Simulation summary

NaCaCrH6 in F-43m; mBJ; maximum site-projected spin moment: 2.812 Bohr magnetons
C3N in Cmmm, neutral C-on-N antisite, 32-atom cell; sX-LDA (remark: doubtful: differences from other cells or methods may come from unequal k-meshes, smearings or other settings); maximum site-projected spin moment: 0.000 Bohr magnetons
Ca₂MnI₆ in No. 162; BLYP+SOC; maximum site-projected spin moment: 4.315 Bohr magnetons; maximum absolute site-resolved orbital moment m_orb: 0.030 Bohr magnetons
PdAg₂F₅ in No. 2, neutral Pd-site vacancy, 32 atoms per supercell; r2SCAN (remark: doubtful); maximum site-projected spin moment: 0.644 Bohr magnetons
K₂PuCl₆ in No. 12; HSE06; maximum site-projected spin moment: 4.248 Bohr magnetons
WTi₃O₈ in No. 71; HISS; maximum site-projected spin moment: 0.630 Bohr magnetons
HfTi₃Zn₄ in No. 123, neutral Hf-site vacancy, 32 atoms per supercell; LDA; maximum site-projected spin moment: 0.003 Bohr magnetons
Mn₂SCl₂ in No. 12; r²SCAN+rVV10; maximum site-projected spin moment: 4.463 Bohr magnetons
GdCoB₂ in No. 9; r2SCAN; maximum site-projected spin moment: 7.039 Bohr magnetons
Mn4SnO8 in C2/m; r²SCAN+rVV10 (remark: not the ground state); maximum site-projected spin moment: 3.530 Bohr magnetons
hexagonal potassium bismuthide in No. 194, Te substitutional on Bi, sublattice concentration 1/6; HSE06; maximum site-projected spin moment: 0.018 Bohr magnetons
TiVCoAl in F-43m, (110) surface, 10.5 Å film; LDA; maximum site-projected spin moment: 1.738 Bohr magnetons
MgTe (magnesium telluride) in No. 216, Na substitutional on Mg, sublattice concentration 1/16; mBJ; maximum site-projected spin moment: 0.096 Bohr magnetons
YCoRuGe2 in I-4m2, (100) surface, 4.0 Å film; rMGGAC (remark: doubtful); maximum site-projected spin moment: 1.638 Bohr magnetons
CoPt₃ in No. 47, (110) surface plane, t_film = 4.4 Å; LDA; maximum site-projected spin moment: 2.011 Bohr magnetons
CsNiBr3 in P63/mmc; HSE06; maximum site-projected spin moment: 1.646 Bohr magnetons
Ba3IrO7 in P4/mbm; HISS; maximum site-projected spin moment: 0.973 Bohr magnetons
Pb₂MoO₅ (dilead molybdate) in No. 12, F substitutional on O (site 3 of 4), sublattice concentration 1/20; PBEsol (remark: doubtful: two programs disagree under PBEsol); maximum site-projected spin moment: 0.329 Bohr magnetons
angelellite (Fe₄As₂O₁₁); HSE06 (remark: not the ground state); maximum site-projected spin moment: 4.261 Bohr magnetons; vs observed: ordered moment = 4.37 μB (for Fe, neutron powder diffraction)
Mg₂MnI₆ in No. 162, freestanding sheet, thickness of 2 layers; r²SCAN+rVV10; maximum site-projected spin moment: 4.632 Bohr magnetons
LiGaMn₂O₆ in No. 146; r²SCAN+rVV10; maximum site-projected spin moment: 2.668 Bohr magnetons
VOF2 in Cc; LDA; maximum site-projected spin moment: 1.120 Bohr magnetons
Ba₃Se₂Po in No. 164, neutral interstitial H, 24 atoms per supercell; DD-RSH-CAM (remark: doubtful: differences from other cells or methods may come from unequal k-meshes, smearings or other settings); maximum site-projected spin moment: 0.118 Bohr magnetons
half-Heusler ErAuSn in F-43m; HSE06; maximum site-projected spin moment: 3.019 Bohr magnetons; density of states within about 0.2 eV of the Fermi energy: 0.032 states/eV per atom; electron spin polarization in an energy window around EF: 4.64 %